Calculated properties

* monoclinic CrHfNaTe4 (Cm, monoclinic): PBEsol highest spin magnetic moment among all atomic sites 2.983 μ_B
* trigonal BaCa2CuO8Si2 (P-3m1, trigonal): HSE06 highest spin magnetic moment among all atomic sites 0.823 μ_B
* monoclinic MnNb2Te4 (C2/m, monoclinic), spins 120° spiral: PBEsol highest spin magnetic moment among all atomic sites 3.659 μ_B, E − E(FM start) -12.12 meV per Mn atom, electronic density of states near the Fermi level (within about 0.4 eV) 0.557 states/eV per atom
* rhombohedral Al3CrHg2O8 (R-3m, rhombohedral): PBEsol+U highest spin magnetic moment among all atomic sites 2.739 μ_B
* NiCo2HfO6 (R3): r2SCAN highest spin magnetic moment among all atomic sites 2.766 μ_B
* orthorhombic F4NiSr (Cmcm, orthorhombic): PBEsol highest spin magnetic moment among all atomic sites 1.700 μ_B
* triclinic C6H16CoN10O8 (P-1, triclinic), +1.2% biaxial strain in the (001) plane: r2SCAN0 highest spin magnetic moment among all atomic sites 2.795 μ_B
* tetragonal MnPb4Se2Te3 (I4mm, tetragonal), -2.4% biaxial strain in the (001) plane: HSE06 (remark: not the ground state) highest spin magnetic moment among all atomic sites 4.661 μ_B, energy difference ΔE with respect to the unstrained lattice 14.33 meV per atom, mean in-plane stress (negative in compression) -3.287 GPa
* Li2EuGeS4 (I-42m), -0.75% biaxial strain in the (100) plane: r2SCAN highest spin magnetic moment among all atomic sites 6.541 μ_B
* monoclinic NaO3Ru (P2_1/m, monoclinic): HSE06 highest spin magnetic moment among all atomic sites 0.631 μ_B
* monoclinic I4MgV (C2/m, monoclinic), spins parallel: rev-vdW-DF2 highest spin magnetic moment among all atomic sites 2.640 μ_B
* ScAgCu2F8 (I-4), +3.6% biaxial strain in the (001) plane, other dimensions held: SCAN+rVV10 highest spin magnetic moment among all atomic sites 0.806 μ_B
* tetragonal C5CuN6OOs (I4mm, tetragonal): PBEsol+U highest spin magnetic moment among all atomic sites 0.729 μ_B
* orthorhombic Li4N2Ni (Immm, orthorhombic): r2SCAN (remark: not the ground state; doubtful: two programs disagree under PBEsol) highest spin magnetic moment among all atomic sites 1.175 μ_B
* La2MnZnAs2S2 (P-4m2), +0.5% biaxial strain in the (100) plane: MVS highest spin magnetic moment among all atomic sites 4.137 μ_B
* Dy2Si2O7 (C2/m): r2SCAN highest spin magnetic moment among all atomic sites 4.845 μ_B
* orthorhombic Ba3Fe2O5 (Immm, orthorhombic): HSE06 highest spin magnetic moment among all atomic sites 3.655 μ_B
* orthorhombic CoK2Pd2S4 (Fmmm, orthorhombic), spins alternating (001) planes: HSE06 highest spin magnetic moment among all atomic sites 1.055 μ_B
* V2Pt2Se7Te (P3m1), spins alternating (10-10) planes: N12-SX highest spin magnetic moment among all atomic sites 1.431 μ_B
* rhombohedral GdOSi (R-3m, rhombohedral): HSE06 highest spin magnetic moment among all atomic sites 6.849 μ_B
* monoclinic C4H16Cl4FeN2 (P2_1/c, monoclinic), at 0.5 GPa: HSE06+D3(BJ) highest spin magnetic moment among all atomic sites 3.595 μ_B
* tetragonal CrF6Hf (I4/mmm, tetragonal), at 9 GPa: N12 highest spin magnetic moment among all atomic sites 3.647 μ_B
* trigonal Cr4Se8Ti (P-3m1, trigonal): HSE06 highest spin magnetic moment among all atomic sites 3.057 μ_B
* SrBiFeNbO6 (R3), -2.25% biaxial strain in the (0001) plane: rSCAN highest spin magnetic moment among all atomic sites 3.636 μ_B
* rhombohedral Ag2Mn2NiO6 (R3, rhombohedral), at 4 GPa: AM05 highest spin magnetic moment among all atomic sites 2.578 μ_B
* triclinic As2Mg2MnO8 (P-1, triclinic): HSE06 highest spin magnetic moment among all atomic sites 4.581 μ_B
* trigonal BaMnO2 (P3_121, trigonal): r2SCAN highest spin magnetic moment among all atomic sites 4.269 μ_B
* tetragonal NOScV (P4/mmm, tetragonal): mTASK highest spin magnetic moment among all atomic sites 2.570 μ_B
* tetragonal CuO4S (I-4, tetragonal): r2SCAN highest spin magnetic moment among all atomic sites 0.700 μ_B; vs measured: CuO4S (Pnma): ordered moment = 0.83 μB (for Cu, 4.2 K)
* tetragonal Ge4MnS5 (I4, tetragonal): HSE06 (remark: not the ground state) highest spin magnetic moment among all atomic sites 4.462 μ_B
* orthorhombic CoF4Li (Cmmm, orthorhombic): PBEsol (remark: not the ground state) highest spin magnetic moment among all atomic sites 3.044 μ_B; vs measured: CoF4Li (P21/c): ordered moment = 3.62 μB (for Co, 2 K, neutron powder diffraction)
* Ni4B (R-3m): WC highest spin magnetic moment among all atomic sites 0.408 μ_B